* VTaSe5 (space group Pmn21, no. 31): GGA-PBE theoretical smallest direct gap 0.504 eV
* ZrHfO4 (space group P-4m2): GGA-PBEsol theoretical smallest direct gap 4.323 eV
* GaInCu2O4 (space group P-3m1, no. 164), under biaxial strain of +2.4% in the (0001) plane: r²SCAN theoretical smallest direct gap 1.380 eV
* Li2YBiS4 (space group C2/m): PBE0@PBE theoretical smallest direct gap 3.816 eV
* ZrSiC2 (space group P3m1, no. 156), under biaxial strain of -1% in the (0001) plane: GGA-PBE theoretical smallest direct gap 0.725 eV
* GeSi3 (space group P-4m2, no. 115), under biaxial strain of +1.5% in the (100) plane: B3LYP theoretical smallest direct gap 1.917 eV
* hafnium titanate (space group Pc, no. 7), uniaxial strain ∥ [001]: -0.75%: rev-vdW-DF2 theoretical smallest direct gap 3.393 eV
* NiK2As2 (space group Cmcm, no. 63): HSEsol theoretical smallest direct gap 1.380 eV
* B3P2N (space group Cmc21, no. 36): HSE theoretical smallest direct gap 1.750 eV
* GST124, 2D form: GGA-PBE theoretical smallest direct gap 0.822 eV
* Zn5Mg3S7Se (space group P3m1, no. 156), under biaxial strain of +2% in the (11-20) plane: r²SCAN theoretical smallest direct gap 2.082 eV
* LiTaO3 (space group R-3c): GGA-PBEsol theoretical smallest direct gap 3.279 eV; vs expt.: LiTaO3 (R3c): smallest direct gap = 4.9 eV (298 K)
* Zn2GeSiN4 (space group P21), +0.5% biaxial strain in the (001) plane: HSE06@PBE theoretical smallest direct gap 4.285 eV
* Pb2SnS3 (space group Immm, no. 71), (001) biaxial strain, ε∥ = +4.5%, ε⊥ = 0: HSE theoretical smallest direct gap 0.636 eV
* rutile GeO2 (space group P42/mnm): GW (G0W0 from PBE) theoretical smallest direct gap 3.055 eV; vs expt.: band gap = 4.6 eV (rutile)
* Sc2CaSi2 (space group P4mm, no. 99): GGA-PBEsol (remark: doubtful: the gap is so narrow that the bands may be crossed or inverted) theoretical smallest direct gap 0.508 eV
* Al2Cs2Br3F3 (space group R3m, no. 160), fixed Cs2Tl2Br3F3 cell: WC theoretical smallest direct gap 2.438 eV
* WO3 (space group Cmcm), +2.4% uniaxial strain along [001]: PBE0@PBE theoretical smallest direct gap 3.421 eV; vs expt.: unstrained WO3 (P21/c): smallest direct gap = 3.5 eV (direct optical gap, photoelectrochemical)
* HgCd2STe2 (space group Imm2, no. 44), uniaxial strain ∥ [001]: +0.8%: GGA-PBEsol (remark: doubtful: the gap is so narrow that the bands may be crossed or inverted) theoretical smallest direct gap 0.023 eV
* GeSiO4 (space group Cmmm), +3% uniaxial strain along [100], other dimensions held: GLLB-SC theoretical smallest direct gap 5.219 eV
* Al2GaP3 (space group P3m1, no. 156): GW (G0W0 from PBE) theoretical smallest direct gap 2.934 eV
* rock salt gallium nitride: HSE theoretical smallest direct gap 3.660 eV; vs expt.: GaN (hexagonal, P63mc): band gap = 3.36 eV (300 K)
* Zn3CdS4 (space group P-43m, no. 215), fixed CdZn3Se4 cell: GGA-PBEsol theoretical smallest direct gap 1.212 eV; vs expt.: Cd0.25Zn0.75S (alloy, P63mc): band gap = 3.2 eV (film, optical absorption)
* ZnCaO2 (space group P3m1, no. 156), under biaxial strain of +1% in the (0001) plane: PBE0@PBE theoretical smallest direct gap 4.717 eV
* AlScIn2N4 (space group Cm, no. 8): PBE0 theoretical smallest direct gap 2.839 eV
* AlLaH6 (space group R-3m, no. 166), under biaxial strain of -0.5% in the (0001) plane: GW (G0W0 from PBE) theoretical smallest direct gap 4.606 eV
* Cd5S3Se2 (space group R3m, no. 160): DFT-LDA theoretical smallest direct gap 0.506 eV
* CdSn3O4 (space group P4mm): r²SCAN+rVV10 (remark: doubtful: the gap is so narrow that the bands may be crossed or inverted) theoretical smallest direct gap 1.254 eV
* MgCdCl4 (space group C2/m, no. 12): GGA-PBE theoretical smallest direct gap 4.098 eV
* SnGe2Si5 (space group R3m, no. 160): LAK theoretical smallest direct gap 0.840 eV
* Mo4Se5Te3 (space group Pm): DFT-LDA theoretical smallest direct gap 0.842 eV
* GaAl2InO6 (space group R3, no. 146): HSE06@PBE theoretical smallest direct gap 5.032 eV